First-principles data

Crystal, Symmetry, System, Method, Remark, Result, experiment
W2GeSi3, "Cmmm, orthorhombic", "(010)-oriented surface, slab thickness = 11.9 Å", r2SCAN+SOC, doubtful: it includes the strain energy of another functional's geometry, γ_surf 2.26 J/m2, -
CaCdO2, "P-4m2, tetragonal", "neutral interstitial Li atom, 32-atom simulation cell, with respect to the elemental phases", revTPSS, doubtful: it includes the strain energy of another functional's geometry, E_f -1.33 eV, -
NbTaP2, "Imm2, orthorhombic", "(010)-oriented surface, slab thickness = 10.0 Å", PBE, -, γ_surf 2.67 J/m2, -
quartz (SiO2), "P3221, trigonal", -, PET-OMAD-S (machine-learned potential), -, mean atomic volume 12.9 Å³ per atom, volume 13.03 Å³/atom (diffraction)
Ru2GeSi, "P21, monoclinic", -, PBE, -, bulk modulus B 189 GPa, -
ZnMgO2, "Pmc21, orthorhombic", "(010)-oriented surface, slab thickness = 11.4 Å", PBE, -, nearest-neighbor distance averaged over all atoms 1.940 angstrom; slab thickness d between the centres of the outermost atoms 9.354 angstrom; shortest interatomic distance 1.856 angstrom, -
ZnCd2SeTe2, "Imm2, orthorhombic", "(010)-oriented surface, slab thickness = 6.6 Å", LDA, doubtful: it includes the strain energy of another functional's geometry, γ_surf 0.41 J/m2, -
CaMnSi, P4/nmm, -, PBEsol, -, magnetization M 0.62 μ_B/atom, -
hcp Cu, "P63/mmc, hexagonal", -, PBE, -, mean atomic volume 12.1 Å³ per atom, Cu (Fm-3m): volume 11.81 Å³/atom (diffraction)
LiAgF2, Pmn21, "(100) surface, 7.8 Å film", PBEsol, doubtful: it includes the strain energy of another functional's geometry, γ_surf 0.45 J/m2, -
Si3Ge2Sn, Imm2, -, LDA, doubtful: it includes the strain energy of another functional's geometry, ΔEf 0.08 eV atom⁻¹, -
ZrTi3Pd4Sn4, P-43m, -, r²SCAN, -, crystal density 7.810 g/cm^3; nearest-neighbor distance averaged over all atoms 2.684 angstrom; length of lattice vector a 6.226 angstrom; average bond length from Ti to its 4 closest atoms 2.684 angstrom; average bond length from Zr to its 4 closest atoms 2.734 angstrom, -